1. Cu2CdO4 (I41/amd): DFT-r2SCAN ω_max 705 cm⁻¹, highest long-wavelength LO phonon frequency ωLO 698 cm⁻¹
2. Cu₂TeS₃ (Cc, #9): DFT-r2SCAN maximum polar-mode LO frequency ωLO 339 cm⁻¹
3. Tm(OH)2Cl (Pnma): r²SCAN+rVV10 thulium phonon band centre 131 cm⁻¹, oxygen phonon band centre 446 cm⁻¹, hydrogen phonon band centre 1649 cm⁻¹, chlorine phonon band centre 173 cm⁻¹
4. Bi₄SnTe₇ (P3̄m1, #164): r²SCAN+rVV10 rms vibrational amplitude of bismuth along a single axis at T = 298 K 0.119 Å, rms vibrational amplitude of tin along a single axis at T = 298 K 0.120 Å, rms vibrational amplitude of tellurium along a single axis at T = 298 K 0.106 Å
5. Ba₃Mn₂HfO₉ (P6₃/mmc, #194), evaluated at temperature T = 600 K: r²SCAN+U 50% quantile of the κL-weighted phonon frequency distribution for a 100 nm grain size 71 cm⁻¹, 90% quantile of the κL-weighted phonon frequency distribution for a 100 nm grain size 301 cm⁻¹
6. Mg₂ZnO₃ (P3̄m1, #164), free carriers (electrons): r²SCAN+SOC largest ratio of power factor to scattering time at 300 K 2.4 ×10¹⁰ W/(m K² s), largest ratio of power factor to scattering time at 600 K 6.6 ×10¹⁰ W/(m K² s), largest ratio of power factor to scattering time at 900 K 12 ×10¹⁰ W/(m K² s)
7. Cu(IO3)(OH) (Pnma): r²SCAN+rVV10 volume 11.8 Å³ per atom [observed: volume 12.35 Å³/atom (diffraction)]
8. MgGa₂Se₂S₂ (R3̄m, #166): r²SCAN+rVV10 shortest Ga–S distance 2.18 Å, shortest Ga–Se distance 2.46 Å, shortest Mg–S distance 2.56 Å